In the lab, Ni0.75Pd0.25 (alloy, Fm-3m) shows a saturation moment per atom of 0.59 μB. When PdNi3 (Fm-3m) is calculated with DFT (LDA), the magnetic moment is 0.48 μB/atom.

We ran DFT-r2SCAN on Fe2CsO3 (C2/m) and found that its magnetic moment is 0.17 μB/atom.

We ran RPBE on MnFeNi (Fmm2) and found that its magnetic moment is 0.00 μB/atom.

We ran DFT-PBE on Pd3Co3Sc2 (P6_3/mmc) and found that its magnetic moment is 0.53 μB/atom.

When beta-Cu2P2O7 (+0.5% biaxial strain in the (100) plane) is calculated with PBE+U+D3(BJ) (remark: not the ground state), the magnetic moment is 0.18 μB/atom.

When Fe4O5 (Cmcm) is calculated with DFT-r2SCAN, the magnetic moment is 2.00 μB/atom.

We ran PBE+U on CaFe2O4-type Co2CaO4 and found that its magnetic moment is 0.00 μB/atom.

We ran DFT-PBEsol on Co2VTa (P4/mmm) and found that its magnetic moment is 0.17 μB/atom.